First-principles data

Calculations on trigonal Ba2SrTiSn2O9 (space group P-3m1) with rigid-ion Morse (force field) yield a C44 of 83.30 GPa, an ω_max(Γ) of the simulation cell of 808.8 cm^-1, a ν (Hill average) of 0.259, a polycrystalline longitudinal elastic wave velocity vl of 6.517 km s⁻¹, a polycrystalline transverse sound velocity of 3.715 km s⁻¹ and an elastic-constant Debye temperature TD of 517.5 K.
With PBEsol, we obtain for orthorhombic MgNb2O6 (space group Amm2) an atomic volume of 17.0 Å³/atom. As measured, MgNb2O6 (Pbcn) has a volume of 11.31 Å³/atom (diffraction).
With PBE0, we obtain for monoclinic CoC2N2S2 (space group C2/m) (P = 1.5 GPa) (remark: doubtful: the run may have ended in a false, metastable or unconverged electronic or spin state) a theoretical band gap of 2.27 eV. Measurements on CoC2N2S2 (C2/m) at ambient pressure find a band gap of 3.2 eV (powder, diffuse reflectance).
Calculations on tetragonal CuAlTe2 (space group I-42d) (P = 1.5 GPa) with r2SCAN yield a theoretical band gap of 1.67 eV. When CuAlTe2 (I-42d) at ambient pressure is measured, the band gap is 2.06 eV.
Calculations on beta-PtO2 (-3% uniaxial strain parallel to [001]) with PET-OMAD-S+D3(BJ) (machine-learned potential) (remark: without LO-TO splitting) yield a top zone-centre optical mode of 706 cm^-1. When unstrained PtO2 (α, P-3m1) is measured, the highest zone-centre phonon is 560 cm⁻¹ (Eg, highest of Raman-active modes only, Raman scattering).
Calculations on IrPtCuAl (space group F-43m) with PBEsol yield a K0 of 237 GPa.
Calculations on kesterite-type Cu2ZnSnSe4 (P = 4.5 GPa) with r2SCAN yield a lowest zone-center optical phonon frequency (negative if imaginary) of 53.58 cm^-1, a directionally averaged lattice thermal conductivity κL at 300 K of 7.741 W/(m K), a phonon thermal conductivity κph in the plane normal to c at 300 K of 7.674 W/(m K), a κL,c(300 K) of 7.876 W/(m K) and an average lattice thermal conductivity of the isotopically pure crystal at 300 K of 7.868 W/(m K). In the lab, Cu2ZnSnSe4 (I-4) shows a thermal conductivity of 3.75 W/(m K) (at slightly above 300 K, on a pressed powder). In the lab, Cu2ZnSnSe4 (I-4) at ambient pressure shows a thermal conductivity of 3.2 W/(m K) and a thermal conductivity of 3.3 W/(m K) (300 K).
Calculations on cubic CaAlF6 (space group Fm-3m) (+1.5% uniaxial strain parallel to [111]) with vdW-DF-cx (remark: without LO-TO splitting) yield a top zone-centre optical mode of 584 cm^-1.
With PBEsol, we obtain for monoclinic Cs2AuCuSe2 (space group C2/m) a K0 of 16 GPa.
With LDA, we obtain for TaVMn4Ga2 (space group I4/mmm) (remark: doubtful) a density of states within about 0.2 eV of the Fermi energy of 0.722 states/eV per atom, a degree of spin polarisation around EF of -66.05 % and a maximum local spin moment of 1.469 Bohr magnetons.
With rVV10, we obtain for CsTaOBrF3 (space group P1) an atomic volume of 22.2 Å³/atom.
With PBEsol, we obtain for tetragonal MgAg2SiSe4 (space group I-42m) (remark: without LO-TO splitting) a top zone-centre optical mode of 402 cm^-1.
With r2SCAN, we obtain for Pb2Ge3C (space group Cm) (at 2 GPa) a lowest zone-center optical phonon frequency (negative if imaginary) of 41.20 cm^-1.
With RPA@r2SCAN, we obtain for Sr2TeI2 (space group P-3m1) a ΔHf of -2.09 eV atom⁻¹.
Calculations on rhombohedral MgAlPSe (space group R3m) with PBEsol yield an elastic-constant Debye temperature TD of 354.5 K.
With PBEsol, we obtain for ScZrN (space group P-6m2) a C33 of 227.3 GPa, a C44 of 35.41 GPa, a Drude plasma energy ħω_p averaged over directions of 2.232 eV, a ħω_p,ab of 2.600 eV, an ωp ∥ c of 1.195 eV and a ⟨ρλ⟩ (orientational average) of 32.71 10⁻¹⁶ Ω m².
With PBEsol+SOC, we obtain for tetragonal GdSnC (space group P4/nmm) a net magnetic moment μ of 2.24 μ_B/atom.
With PBEsol, we obtain for cubic Ba2LuSbO6 (space group Fm-3m) a mean electronic dielectric constant ε∞ of 4.433, a static refractive index n(0) averaged over directions of 2.105, a linear birefringence (e-ray index minus o-ray index) of 0.000 and a lowest zone-center optical phonon frequency (negative if imaginary) of -32.84 cm^-1.
Calculations on monoclinic ZrTa2MoSi2 (space group Cm) with WC yield a density of states within about 0.2 eV of the Fermi energy of 0.616 states/eV per atom.
Calculations on hexagonal K2TiH6 (space group P-62m) with LDA yield an effective mass of electrons of 2.23 m_e.
With r2SCAN, we obtain for tetragonal Zn2SiO4 (space group I-42m) an effective mass of electrons of 0.37 m_e.
With HSE06, we obtain for ScW2Al4 (space group I4/mmm) a theoretical band gap of 0.00 eV.
With PET-OMAD-S (machine-learned potential), we obtain for orthorhombic Ca2SnTe3 (space group Immm) a lowest zone-center optical phonon frequency (negative if imaginary) of 46.39 cm^-1.
Calculations on monoclinic Gd6As2PSb3 (space group C2/m) with HSE06 yield a density of states within about 0.4 eV of the Fermi energy of 0.104 states/eV per atom, a degree of spin polarisation around EF of 28.23 % and a maximum local spin moment of 7.065 Bohr magnetons.
Calculations on tetragonal Rh5Cd (space group P4/mmm) with r2SCAN yield a density of states within about 0.2 eV of the Fermi energy of 1.263 states/eV per atom.
With optB88-vdW, we obtain for tetragonal Sc2PN (space group P4/mmm) (P = 1.5 GPa) a density of states within about 0.2 eV of the Fermi energy of 0.075 states/eV per atom.
With HSE06, we obtain for tetragonal Sc2InGaN4 (space group P4mm) a theoretical smallest valence-to-conduction band gap at the same k-point of 1.606 eV.
Calculations on BTe (space group R-3m) with HSE06+D3(BJ) (remark: doubtful: it includes the strain energy of another functional's geometry) yield a ΔHf of 0.14 eV atom⁻¹.
With r2SCAN, we obtain for Al4Se5S (space group P1) an atomic volume of 24.7 Å³/atom.
With PBEsol, we obtain for monoclinic LuWN3 (space group P21/m) a ΔHf of -1.07 eV atom⁻¹.
With r2SCAN, we obtain for monoclinic Sr2AgCuS4 (space group C2/m) an atomic volume of 24.0 Å³/atom.
With r2SCAN+D3(BJ), we obtain for Cu2TiSnO6 (space group Pmm2) (remark: not the ground state) a density of 5.574 g/cm³, a ⟨dNN⟩ of 1.916 angstrom, a unit-cell edge length a of 3.140 angstrom, a c lattice constant of 4.950 angstrom and an avg. NN distance at the Ti site (4 neighbors) of 1.829 angstrom.